Simulation summary

RbBa₄Sb₃O (I4/mcm, no. 140) by r²SCAN -> formation energy from the elements -1.55 eV per atom
cesium cobalt phosphide (CsCoP) (P4/nmm, no. 129) by r2SCAN+rVV10 -> formation energy from the elements -0.49 eV per atom
scandium gallium oxide (Sc₃Ga₅O₁₂) (Ia-3d, no. 230) by r²SCAN -> formation energy from the elements -2.70 eV per atom
intermetallic VPd₆Al (Fm-3m, no. 225) by r²SCAN -> formation energy from the elements -0.45 eV per atom
Sc₈O₃N₂ (C2/m, no. 12), non-spin-polarized by r²SCAN -> formation energy from the elements -2.04 eV per atom
silver copper aluminum telluride (AgCuAl₂Te₄) (I-4, no. 82) by r²SCAN -> formation energy from the elements -0.42 eV per atom
InAsS₄ (P2/m, no. 10) by r2SCAN+rVV10 -> formation energy from the elements -0.19 eV per atom
Y₂O₂(O₂) (C2/m, no. 12) by r²SCAN -> formation energy from the elements -3.24 eV per atom
Ba2Bi2O5 (P21/c) by HSE06 -> formation energy from the elements -1.90 eV per atom
SrLa5Bi6 (C2/m) by r2SCAN+rVV10 -> formation energy from the elements -1.23 eV per atom
Zn2Sn3O8 (P4332) by r²SCAN -> formation energy from the elements -1.75 eV per atom
Sn4As3 (R-3m) by r2SCAN+rVV10 -> formation energy from the elements -0.09 eV per atom
rock-salt MgSe (Fm-3m) by r²SCAN -> formation energy from the elements -1.46 eV per atom [expt.: formation enthalpy -1.41 eV/atom (NaCl type (B1), 298 K)]
Y2RuGa4Si2 (I4/mmm) by r²SCAN -> formation energy from the elements -0.56 eV per atom
AgGaSnSe4 (I-4) by r²SCAN -> formation energy from the elements -0.49 eV per atom
scheelite-type NdAsO₄ by r²SCAN -> formation energy from the elements -2.57 eV per atom
intermetallic Ca₃ErPd₄ (Im-3m, no. 229) by r²SCAN -> formation energy from the elements -0.74 eV per atom
CaTa4O10 (P1) by r²SCAN -> formation energy from the elements -3.01 eV per atom
InAl2N3 (P63mc) by r²SCAN -> formation energy from the elements -1.00 eV per atom
CaSb3 (P-1) by r2SCAN+rVV10 -> formation energy from the elements -0.53 eV per atom
hafnium titanium oxide (HfTiO₄) (P2₁2₁2, no. 18) by HSE06 -> formation energy from the elements -3.37 eV per atom [expt.: HfTiO4 (orthorhombic alpha-PbO2 type, disordered, Pbcn): formation enthalpy -2034 kJ/mol, or -3.513 eV/atom (powder, 298 K, oxide-melt solution calorimetry with tabulated oxide enthalpies)]
intermetallic TiPt (P-3m1, no. 164) by r²SCAN -> formation energy from the elements -0.96 eV per atom
YCu2Al (Fm-3m) by r²SCAN -> formation energy from the elements -0.36 eV per atom
Nb5Sn (Cmmm) by r²SCAN -> formation energy from the elements -0.12 eV per atom
Cd4Ge2O7(O3) (Imm2) by r²SCAN -> formation energy from the elements -1.21 eV per atom
molybdenum boride (Mo₃B) (Cmcm, no. 63) by r²SCAN -> formation energy from the elements -0.19 eV per atom
lithium gadolinium copper telluride (LiGdCuTe₄) (P4/nmm, no. 129) by r²SCAN -> formation energy from the elements -0.84 eV per atom
zirconium tin selenide (ZrSnSe₄) (Imm2, no. 44) by HSE06 -> formation energy from the elements -0.94 eV per atom
strontium calcium germanide (SrCaGe) (Pnma, no. 62) by r2SCANh -> formation energy from the elements -0.73 eV per atom
yttrium aluminum nitride (YAl₇N₈) (Cm, no. 8) by HSE06 -> formation energy from the elements -1.40 eV per atom
zinc beryllium sulfide (ZnBe₂S₃) (Fdd2, no. 43) by r²SCAN -> formation energy from the elements -1.12 eV per atom
Pb2Bi2Se5 (P-3m1) by vdW-DF-cx -> formation energy from the elements -0.45 eV per atom